Simulation summary

Task: estimate the PBEsol result for B2 CdAg.
Answer: DOS within ~0.2 eV of E_F 0.246 states/eV per atom, avg. Fermi velocity v_F 15.60 10⁵ m/s, arithmetic mean of the Voigt and Reuss shear moduli 19.91 GPa, VRH Young's modulus 55.92 GPa, elastic stiffness coefficient c11 99.94 GPa and elastic stiffness coefficient c12 96.40 GPa

Task: estimate the SevenNet-0 (machine-learned potential) result for ordered In0.5Ga0.5N (P-4m2) (-3% biaxial strain in the (001) plane).
Answer: atomic volume 13.4 Å^3/atom

Q: What does PBE give for ordered Ta2.5Nb2.5Si3 (I-4)?
A: The atomic volume is 16.1 Å^3/atom.

Task: estimate the PBE result for CoAl (R-3m) (remark: doubtful).
Answer: total magnetic moment per atom 0.66 μ_B/atom

Task: estimate the HSE06@PBE result for Zn6S5Se (P3m1) (-3% biaxial strain in the (0001) plane, other dimensions held).
Answer: computed direct gap E_g,dir 2.868 eV

Task: estimate the PBE+D3(BJ) result for InSbSeTe2 (R3m).
Answer: bulk modulus 40 GPa

Task: estimate the HSE06 result for SrCd2As2 (P-3m1) (on the lattice of SrCd2P2).
Answer: computed energy band gap 1.28 eV

Task: estimate the PET-OMat-S (machine-learned potential) result for perovskite-type RbNbO3 (Amm2) (+2.4% uniaxial strain along [001]).
Answer: atomic volume 15.1 Å^3/atom
Experimentally, unstrained RbNbO3 (Amm2) has a volume of 13.63 Å³/atom (300 K, diffraction).

Q: What does PET-OMAD-S (machine-learned potential) give for TiTaMo2 (Pmmm)?
A: The arithmetic mean of the Voigt and Reuss shear moduli is 45.16 GPa, the VRH Young's modulus is 125.6 GPa, the Poisson's ratio from the Hill-averaged bulk and shear moduli is 0.391, the polycrystalline longitudinal sound velocity is 4.779 km s⁻¹, the speed of sound (shear waves, polycrystal) is 2.024 km s⁻¹ and the Debye temperature from elastic constants is 271.2 K.

Task: estimate the optB88-vdW result for LuAl3O6 (R3) (+1.6% uniaxial strain along [1-100]) (remark: doubtful).
Answer: orientationally averaged effective hole mass (harmonic average) 2.286 m0

Q: What does r2SCAN give for ordered AlP0.5As0.5 (R3m) (+2.4% biaxial strain in the (0001) plane)?
A: The atomic volume is 22.5 Å^3/atom.

Task: estimate the MACE-MPA-0 (machine-learned potential) result for ordered InP0.25As0.75 (Pc).
Answer: arithmetic mean of the Voigt and Reuss shear moduli 22.69 GPa, VRH Young's modulus 60.09 GPa, Poisson's ratio from the Hill-averaged bulk and shear moduli 0.325, Vickers hardness (empirical model) 3.426 GPa, polycrystalline longitudinal sound velocity 4.120 km s⁻¹ and speed of sound (shear waves, polycrystal) 2.100 km s⁻¹

Q: What does RPBE give for 4H-PbI2?
A: The computed energy band gap is 2.35 eV.
As measured, PbI2 (P63mc) has a band gap of 2.44 eV (nanostructure, 27 nm, band-edge photoluminescence peak wavelength).

Task: estimate the PBE result for ZrTi5N6 (C2/m) (+1.5% uniaxial strain along [100]).
Answer: DOS within ~0.4 eV of E_F 0.416 states/eV per atom, strain energy 2.753 meV atom⁻¹ and longitudinal stress in uniaxial tension (+) or compression (−) 5.826 GPa

Q: What does r2SCAN give for TaW2MoN4 (P-3m1) (-0.8% biaxial strain in the (0001) plane)?
A: The atomic volume is 10.1 Å^3/atom.

Task: estimate the MACE-MPA-0 (machine-learned potential) result for NbSbO5 (Cc) (remark: without LO-TO splitting).
Answer: maximum zone-center phonon frequency (no LO-TO splitting) 881 cm⁻¹

Q: What does HSE06 give for o-LiMnO2?
A: The total magnetic moment per atom is 0.00 μ_B/atom.

Task: estimate the r2SCAN result for Pb4Sn3Se7 (R-3m) (+2% biaxial strain in the (0001) plane).
Answer: computed energy band gap 0.00 eV

Q: What does PBEsol give for ordered Hg0.5Zn0.5Se0.25S0.25Te0.5 (P3m1)?
A: The a-axis length is 4.268 Å, the unit cell dimension c is 13.95 Å, the ρ_calc is 6.778 g/cm³, the mean NN distance is 2.501 Å, the d_min(Se–first shell) is 2.436 Å and the maximum first-shell bond length around selenium is 2.658 Å.

Q: What does LDA give for ZnSnGe2O4 (Cm)?
A: The effective mass of electrons is 0.38 m0.

Task: estimate the optB88-vdW result for Se (P3121) (+1% uniaxial strain along [0001]).
Answer: lowest zone-center optical phonon frequency (negative if imaginary) 115.0 cm⁻¹

Task: estimate the PBEsol result for Mg4CGe (P4/mmm).
Answer: heat of formation 0.11 eV/atom

Q: What does LDA give for ordered KCl0.75Br0.25 (Pmmm) (+2.4% biaxial strain in the (010) plane, other dimensions held)?
A: The mean NN distance is 3.215 Å, the d_min(K–first shell) is 3.196 Å and the maximum first-shell bond length around potassium is 3.804 Å.

Task: estimate the r2SCAN result for ZrCr4N5 (R-3m).
Answer: DOS within ~0.2 eV of E_F 0.110 states/eV per atom, electron spin polarization in an energy window around E_F -39.33 % and maximum spin magnetic moment on a single atom 2.889 μB

Q: What does PBEsol give for AlBP2 (C2/m)?
A: The heat of formation is -0.07 eV/atom.

Task: estimate the r2SCAN+D3(BJ) result for ordered In0.5Ga1.5O3 (Cm).
Answer: computed direct gap E_g,dir 2.618 eV
Experiment gives In0.5Ga1.5O3 (alloy, monoclinic beta-Ga2O3 type (dominant), C2/m) a band gap of 4.55 eV (film).

Task: estimate the LDA result for AlNi (R-3m).
Answer: DOS within ~0.2 eV of E_F 0.386 states/eV per atom and avg. Fermi velocity v_F 6.505 10⁵ m/s

Q: What does MS2 give for Y2Sc2GaN5 (R3m)?
A: The orientationally averaged effective hole mass (harmonic average) is 0.600 m0.

Task: estimate the PBEsol result for Au4CuIn2Sn (Pmm2) (at 8 GPa).
Answer: DOS within ~0.2 eV of E_F 0.311 states/eV per atom

Q: What does PET-OMat-S (machine-learned potential) give for Fe4GaS8 (F-43m) (remark: not the ground state)?
A: The heat of formation is -0.43 eV/atom.

Q: What does r2SCAN give for cinnabar-type CdTe?
A: The arithmetic mean of the Voigt and Reuss shear moduli is 18.18 GPa, the VRH Young's modulus is 48.15 GPa, the E − E_WZ is 95.39 meV atom⁻¹, the Poisson's ratio from the Hill-averaged bulk and shear moduli is 0.324 and the polycrystalline longitudinal sound velocity is 3.319 km s⁻¹.
In the lab, CdTe (F-43m) shows a shear modulus of 14.2 GPa. In the lab, CdTe (cubic, F-43m) shows a Young's modulus of 36.52 GPa. In the lab, CdTe (zincblende, F-43m) shows a Poisson's ratio of 0.41 and a longitudinal speed of sound of 3.35 km/s.

Q: What does r2SCAN+D3(BJ) give for SnReS2Se2 (P3m1) (-2% biaxial strain in the (0001) plane)?
A: The a-axis length is 3.419 Å, the unit cell dimension c is 24.72 Å, the ρ_calc is 6.995 g/cm³, the mean NN distance is 2.531 Å, the d_min(S–first shell) is 2.405 Å and the maximum first-shell bond length around sulfur is 2.550 Å.